Calculated properties

Crystal; Symmetry; Method; Volume [Å³ per atom]; lab value
CsPt₃Tl; P3̄m1, #164; r2SCAN meta-GGA; 36.4; -
SrCa(CO₃)₂; P1̄, #2; r2SCAN meta-GGA; 12.8; SrCa(CO3)2 (Pmc21): volume 12.24 Å³/atom (diffraction)
Ba₂AuInO₆; Fm3̄m, #225; r²SCAN+rVV10; 14.0; -
Ca₁₂Mg₇; Im3̄, #204; r2SCAN meta-GGA; 35.7; -
NaBiO₂; C2/c, #15; r2SCAN meta-GGA; 15.5; volume 15.60 Å³/atom (diffraction)
K₂IrO₃; Immm, #71; r2SCAN meta-GGA; 17.1; -
Cs₂BaSrSb₂; P4/nmm, #129; r²SCAN+rVV10; 49.2; -
LiAuS; Fddd, #70; r2SCAN meta-GGA; 19.1; volume 18.69 Å³/atom (153 K, diffraction)